First-principles data

Ba2PdZn3Ga4 (P-4m2), neutral Pd on the Zn site (4-fold site), 30-atom cell, μ_i = μ_i(pure element) by HSE06 (remark: doubtful: it includes the strain energy of another functional's geometry) => formation enthalpy -1.11 eV
CuHgCo2S4 (P2/m) by LDA => density of states within about 0.4 eV of the Fermi energy 0.425 states/eV per atom
Hg2Mo2O7 (P2/c), Pt substituting for Hg, 1 in 8 by PBEsol => energy of substitution 1.29 eV
Ag2CdSiS4 (I-42m), (1 0 0) facet, film thickness 8.3 Å by LDA (remark: doubtful: it includes the strain energy of another functional's geometry) => surface formation energy 0.89 J/m2
HfVO4, (001) film, about 10 Å thick ({110} on the underlying tetragonal axes), with Se for the outermost O by HISS (remark: doubtful: the k-mesh, or the interpolation on it, may be too coarse) => magnetic moment per atom 0.21 μB per atom
RhPdZnGa (F-43m), (1 1 0) facet, film thickness 17.0 Å by HSE06 => work function 4.86 eV
Ga4N2PSb (Pmm2) by HSE06 => density of states within about 0.4 eV of the Fermi energy 0.110 states/eV per atom
PbSe (P63/mmc), (10-10) facet, film thickness 3.6 Å by LDA => calculated bandgap energy 0.00 eV [measured: bulk PbSe (Fm-3m): band gap 0.27 eV (powder, diffuse reflectance)]
NiSb2 (Pa-3) by AM05 => density of states within about 0.4 eV of the Fermi energy 0.386 states/eV per atom
RhAsP (P21/c) by HSE06 => calculated bandgap energy 0.90 eV
InAl7P2As6 (Pm) by r2SCAN => a-axis length 6.958 angstrom, lattice parameter b 4.018 angstrom, unit cell dimension c 13.30 angstrom
ScVB4 (P6/mmm), (11-20) surface, 4.5 Å film by HSE06 => density of states within about 0.2 eV of the Fermi energy 0.360 states/eV per atom
1T-TiTe2, Bi incorporated on the Ti sublattice, site fraction 1/9 by HSEsol => density of states within about 0.4 eV of the Fermi energy 0.249 states/eV per atom
distorted perovskite CaHfS3 by HSE06 => cell volume per atom 21.9 Å3/atom
Fe2Si (P-3m1), Bi incorporated on the Si sublattice, site fraction 1/12 by PET-OMat-S (machine-learned potential) => energy of substitution 4.52 eV
CaSc4Ni5 (P4/mmm), (1 1 0) facet, film thickness 4.5 Å by vdW-DF3-opt2 (remark: doubtful: it includes the strain energy of another functional's geometry) => surface formation energy 1.29 J/m2